DFT (PBEsol) gives PbNb2O6 (space group P-31m) (remark: without LO-TO splitting) a highest optical phonon frequency at Γ of 725 1/cm.
GFN1-xTB (tight binding) predicts that AlAs (+1.6% [001] uniaxial strain, lateral dimensions fixed) (remark: without LO-TO splitting) has a highest optical phonon frequency at Γ of 329 1/cm. Measurements on unstrained AlAs (zinc blende, F-43m) find a highest zone-centre phonon of 363 cm⁻¹ (Raman).
DFT (PBEsol) gives SrMg2Si2 (space group P-3m1) (remark: without LO-TO splitting) a highest optical phonon frequency at Γ of 283 1/cm.
rev-vdW-DF2 gives Sr2ZnP2 (space group I4/mmm) (remark: without LO-TO splitting) a highest optical phonon frequency at Γ of 399 1/cm.
DFT (PBEsol) gives Ru2CuAl (space group Pmm2) (remark: without LO-TO splitting) a highest optical phonon frequency at Γ of 354 1/cm.
DFT (PBEsol) gives hexagonal LiO (space group P63/mmc) (ε_biax = -3% in the (11-20) plane) (remark: without LO-TO splitting) a highest optical phonon frequency at Γ of 848 1/cm. Experimentally, unstrained LiO (P63/mmc) has a highest zone-centre phonon of 790 cm⁻¹ (powder, Raman).
MACE-MPA-0 (machine-learned potential) predicts that TiNbRu2 (space group P4/mmm) (remark: without LO-TO splitting) has a highest optical phonon frequency at Γ of 279 1/cm.
DFT (PBEsol) predicts that NbMo3N4 (space group P-6m2) (remark: without LO-TO splitting) has a highest optical phonon frequency at Γ of 626 1/cm.
DFT (PBEsol) gives Ga4NAs3 (space group P-43m) (remark: without LO-TO splitting) a highest optical phonon frequency at Γ of 435 1/cm.
PET-OMAD-S (machine-learned potential) gives WGeSi (space group I4mm) (remark: without LO-TO splitting) a highest optical phonon frequency at Γ of 357 1/cm.
PET-OMAD-S (machine-learned potential) gives WRu2Al (space group Fm-3m) (remark: without LO-TO splitting) a highest optical phonon frequency at Γ of 306 1/cm.
DFT (PBE) gives hexagonal NiSe (space group P63/mmc) (remark: without LO-TO splitting) a highest optical phonon frequency at Γ of 213 1/cm.
DFT (PBEsol) gives Hf2ZrCN2 (space group P-3m1) (remark: without LO-TO splitting) a highest optical phonon frequency at Γ of 623 1/cm.
PET-OMat-S (machine-learned potential) predicts that fluorite-type NbH2 (uniaxially strained by +2.4% along [001]) (remark: without LO-TO splitting) has a highest optical phonon frequency at Γ of 1284 1/cm.
RPBE predicts that C (space group Fd-3m) (+1.6% [001] uniaxial strain, lateral dimensions fixed) (remark: without LO-TO splitting) has a highest optical phonon frequency at Γ of 1263 1/cm. Experimentally, unstrained C (diamond, Fd-3m) has a highest zone-centre phonon of 1332 cm⁻¹ (single crystal, T2g, Raman).
DFT (PBEsol) gives Mo3Ag (space group Cmmm) (remark: without LO-TO splitting) a highest optical phonon frequency at Γ of 254 1/cm.
PET-OMAD-S (machine-learned potential) predicts that WC-type MoP (pressurized to 6 GPa) (remark: without LO-TO splitting) has a highest optical phonon frequency at Γ of 418 1/cm. In the lab, MoP (P-6m2) at ambient pressure shows a highest zone-centre phonon of 409 cm⁻¹ (single crystal, Raman at room temperature).
CHGNet 0.3.0 (machine-learned potential) predicts that delta-TiH2 (space group Fm-3m) (remark: without LO-TO splitting) has a highest optical phonon frequency at Γ of 749 1/cm.
PET-OMAD-S (machine-learned potential) gives fluorite-type PtSn2 (space group Fm-3m) (remark: without LO-TO splitting) a highest optical phonon frequency at Γ of 142 1/cm.
PET-OMAD-S (machine-learned potential) predicts that TiWRuAl (space group F-43m) (remark: without LO-TO splitting) has a highest optical phonon frequency at Γ of 331 1/cm.
DFT (PBEsol) predicts that InGa2N3 (space group P3m1) (remark: without LO-TO splitting) has a highest optical phonon frequency at Γ of 693 1/cm.
PET-OMAD-S (machine-learned potential) predicts that pyrite-type RhSe2 (remark: without LO-TO splitting) has a highest optical phonon frequency at Γ of 220 1/cm.
PET-MAD-S 1.6+D3(BJ) (machine-learned potential) gives α-AlF3 (space group R-3c) (remark: without LO-TO splitting) a highest optical phonon frequency at Γ of 693 1/cm.
PET-OMAD-S (machine-learned potential) gives rock-salt TiC (space group Fm-3m) (+1.6% biaxial strain in the (110) plane) (remark: without LO-TO splitting) a highest optical phonon frequency at Γ of 508 1/cm.